When wurtzite CdTe (space group P6_3mc, No. 186) is calculated with HSE06 hybrid DFT, the calculated energy gap is 1.4 eV. When CdTe (P63mc) is measured, the band gap is 1.47 eV (film, UV-Vis absorption). We ran rSCAN on Pb2HfZrO6 (space group P4mm, No. 99) and found that its calculated energy gap is 2.6 eV. When AuCo3Sn4 (space group C2/m, No. 12) is calculated with revTPSS, the calculated energy gap is 0.0 eV. We ran HSE06@PBE on K2NiF4-type Ca2SiO4 and found that its calculated energy gap is 6.4 eV. We ran r2SCAN meta-GGA on Al4NPAs2 (space group R3m, No. 160) (at a pressure of 9 GPa) and found that its calculated energy gap is 0.3 eV. We ran PBE+D3 on Mg4NPCl2 (space group I-4m2) and found that its calculated energy gap is 1.6 eV. When AuAg3 (space group Pmmn, No. 59) is calculated with DFT (PBEsol), the calculated energy gap is 0.0 eV. We ran B3LYP on InAlAsSb (space group P3m1, No. 156) and found that its calculated energy gap is 0.8 eV.